Calculated properties

compound	symmetry	system	experiment	method	remark	theoretical minimum direct energy gap [eV]
hexagonal diamond Si(11-20)	-	11.4 Å film with H-terminated surfaces	bulk Si (phase not stated): smallest direct gap = 3.4 eV (4 K)	HSE06	-	2.005
BAl2P2As	Imm2	-	-	PBE0@PBE	-	2.776
wurtzite InAs(11-20)	P6<sub>3</sub>mc, no. 186	8.7 Å thick film	InAs (wurtzite, P63mc): band gap = 0.44 eV (nanostructure, 300 K, polarized photocurrent spectroscopy)	PBE+D3(BJ)	-	1.037
rutile MgF2	P42/mnm	(001) surface, 7.7 Å film	bulk MgF2 (P42/mnm): band gap = 12.4 eV (reflectance)	HSE06@PBE	-	8.112
ordered InP<sub>0.5</sub>As<sub>0.5</sub>(11-20)	R3m, no. 160	4.3 Å thick film	-	PBE+D4	-	1.751
AlBN<sub>2</sub>	Cm, no. 8	-	-	HSE06@PBE	-	4.807
BaSeO3	P21/m	(010) surface, 11.3 Å film	-	PBEsol	-	3.450
Si<sub>3</sub>GeSn<sub>2</sub>(11-20)	P3m1, no. 156	4.2 Å film with H-terminated surfaces	-	LDA	-	1.992
BiSb3Se2Te4	Pm	sheet, 2 layers	-	HSE06@PBE	-	0.708
WZ AlAs(11-20)	-	12.0 Å thick film	bulk AlAs (F-43m): smallest direct gap = 3.13 eV (Gamma-Gamma)	PBE	-	1.619
SiO2	-	(001) film, about 9 Å thick, with S for the outermost O	-	rev-vdW-DF2	-	2.752
ordered MoS<sub>0.5</sub>Se<sub>1.5</sub>	P2/m, no. 10	-	-	HSE06@PBE	-	1.669
ordered WS<sub>0.5</sub>Se<sub>1.5</sub>	P2<sub>1</sub>/m, no. 11	2D form, 1 ML	-	LDA	-	1.671
lanthanum lutetium oxide LaLuO<sub>3</sub>	P2<sub>1</sub>/m, no. 11	(010) face, 7.5 Å thick film	bulk LaLuO3 (perovskite, Pnma): optical gap = 5.6 eV	PBE	doubtful: the cells may differ in a second way, such as a distortion that only some of them made, so their differences needn't come from the stated change	3.021
Bi2SSeTe	R3m	-	-	HSE06@PBE	-	0.368
cubic ZrOS(001)	-	8.6 Å thick film	-	PBE	-	2.260
LiO<sub>4</sub>I	I4<sub>1</sub>/a, no. 88	2D form, 5L	-	PBE0@PBE	-	4.487
ZrPtSe4	P2/m	sheet, 4 layers	-	PBE+D3(BJ)	doubtful: the cells may differ in a second way, such as a distortion that only some of them made, so their differences needn't come from the stated change	0.559
wurtzite ZnSe	P63mc	(10-10) surface, 3.5 Å film	bulk ZnSe (wurtzite, P63mc): band gap = 2.8 eV (300 K, direct)	GLLB-SC	-	3.927
ilmenite-type ZnGeO<sub>3</sub>(11-20)	-	7.5 Å thick film	-	r2SCAN	-	2.553
ordered In<sub>0.5</sub>Ga<sub>0.5</sub>Se	P-3m1, no. 164	2D form, 1 ML	-	r2SCAN+D3(BJ)	-	2.096
ordered Cd<sub>0.5</sub>Zn<sub>0.5</sub>Te(11-20)	P3m1, no. 156	4.4 Å thick film	-	PBE0@PBE	-	3.900
TaSiC<sub>2</sub>(11-20)	R3m, no. 160	6.4 Å thick film	-	optB88-vdW	-	0.448
ordered W<sub>0.5</sub>Mo<sub>0.5</sub>Te<sub>2</sub>	Pmmn, no. 59	-	-	HSE06@PBE	-	1.253